Simulation summary

DFT (PBE) gives a neutral Cl-on-Sn antisite defect (ClSn) in a sheet of CdCl6Sn (32-atom simulation cell) an ionization potential (IP) of 7.5 eV.
DFT (PBEsol) gives a (010)-oriented surface of NNaO2 (space group Imm2) (13.6 Å thick film) an ionization potential (IP) of 6.2 eV.
r2SCAN meta-GGA gives an atomically thin sheet of GeO4Sn3 (remark: doubtful: it relaxed to a cell whose proportions differ from the given one's by over 8%) an ionization potential (IP) of 5.6 eV.
HSE03 gives the (010) surface of HfZrO4 (space group Pmmn) (5.4 Å film) an ionization potential (IP) of 5.7 eV.
PBE0@PBE gives a (10-10)-cut slab of GaSb (around 8 angstroms thick, outermost antimony swapped out for arsenic) an ionization potential (IP) of 5.8 eV.
In experiments on GaSe (P-6m2), the ionisation energy is 5.4 eV (ultraviolet photoemission in ultrahigh vacuum). rVV10 gives a sheet of gamma-GaSe (space group R3m) (1 layer) an ionization potential (IP) of 5.9 eV.
WC predicts that a (11-20)-oriented surface of As3Ga2In (space group P3m1) (4.2 Å thick film) has an ionization potential (IP) of 5.2 eV.
r2SCAN meta-GGA gives a neutral Se-site vacancy (VSe) in a sheet of SeTeW (36-atom simulation cell) (remark: doubtful) an ionization potential (IP) of 5.5 eV.
r²SCAN+D3(BJ) predicts that a sheet of Hf4ZrSe10 (space group C2/m) (1 layer) has an ionization potential (IP) of 5.9 eV.
DFT (PBEsol) predicts that a (100)-oriented surface of K2O7Zn6 (space group P42/mnm) (10.8 Å thick film) has an ionization potential (IP) of 5.1 eV.
PBE+D3(BJ) gives an atomically thin sheet of MnS2 (space group P-1) (N = 2 layers) (remark: doubtful) an ionization potential (IP) of 5.6 eV.
rev-vdW-DF2 predicts that an atomically thin sheet of GeS3Sn (space group P21/c) (N = 2 layers) has an ionization potential (IP) of 5.7 eV.
PBE+D3(BJ) gives an atomically thin sheet of brucite-type CdH2O2 (thickness 1 layer) an ionization potential (IP) of 4.5 eV.
DFT (PBEsol) predicts that a (001)-oriented surface of Cl2Ga (space group Pnna) (14.2 Å thick film) has an ionization potential (IP) of 7.0 eV.
DFT (PBEsol) predicts that a (010)-oriented surface of Cd3SSe3Zn (space group Cm) (6.2 Å thick film) has an ionization potential (IP) of 5.9 eV.
optB88-vdW predicts that a sheet of SnPt2S6 (space group P-31m) (2 layers) has an ionization potential (IP) of 6.4 eV.